First-principles data

[r²SCAN] monoclinic Pt3VS3Se5 (Cm, #8), 2D slab, 1 monolayer (remark: doubtful): ionization energy = 5.6 eV
[HSEsol+SOC] ZrHf4S8Te2, 2D slab: ionization energy = 5.5 eV
[GAM] orthorhombic Al3B2As5 (Imm2, #44), (100) facet, thickness t = 7.4 Å: ionization energy = 5.0 eV
[PBEsol] Ca2AlGeAs (P21/m), (010) surface, 12.7 Å film: ionization energy = 3.7 eV
[r²SCAN] monoclinic In3Se2S2 (C2/m, #12), (010) facet, thickness t = 7.7 Å: ionization energy = 6.0 eV
[MS-PBEl] FrInO2 (I-42d), (110) surface, 11.2 Å film: ionization energy = 4.3 eV
[HSE06] tetragonal TiMgLi2O4 (I-4m2, #119), (100) facet, thickness t = 4.0 Å: ionization energy = 6.7 eV
[r²SCAN] post-perovskite calcium stannate, (110) facet, thickness t = 9.0 Å: ionization energy = 5.9 eV; vs experimental value: CaSnO3 (Pnma): ionisation energy 8.305 eV (film, 12 nm, in situ UPS)
[TASK] tetragonal Al2InNP2 (I-4m2, #119), (100) facet, thickness t = 3.7 Å: ionization energy = 4.8 eV
[PBEsol+D3(BJ)] CaMg5As4 (P-3m1), (11-20) surface, 6.4 Å film: ionization energy = 4.6 eV
[SCAN+rVV10] orthorhombic CdSiN2 (Pna21, #33), (010) facet, thickness t = 6.7 Å: ionization energy = 5.8 eV
[r²SCAN+SOC] trigonal TiW2SiC4 (P3m1, #156), (11-20) facet, thickness t = 8.0 Å: ionization energy = 4.5 eV